Calculations on PdPt5 in #65 (+3% shear strain between [001] and [100]) with EAM (force field) yield a lowest zone-centre optic mode frequency (negative when imaginary) of 84.27 cm-1.
Calculations on Ta3NaAg2O9 in #164 with r²SCAN yield a volume of 12 Å^3/atom.
With GGA-PBEsol, we obtain for CdZn4Se4Te in Cm an E_form of -0.6 eV per atom.
Calculations on WMg2O5 in #63 with rMS-RPBEl yield a volume of 12 Å^3/atom.
Calculations on GaGe5 in #187 with SevenNet-l3i5 (machine-learned potential) yield a volume of 19 Å^3/atom.
With PBEsol+D3(BJ), we obtain for Be (beryllium) in #194 a volume of 8 Å^3/atom. In experiments on it, the volume is 8.11 Å³/atom (diffraction).
With MACE-MPA-0 (machine-learned potential), we obtain for Zn2Co2Ge in #164 (-1.6% uniaxial strain along [11-20]) a strain-induced change in total energy of 1.497 meV/atom and an applied uniaxial stress (σ > 0 for tension) of -2.130 GPa.
Calculations on Hf2SnS6 in P-3m1 (at 1 GPa) with r2SCAN+D3(BJ)+SOC yield a volume of 22 Å^3/atom.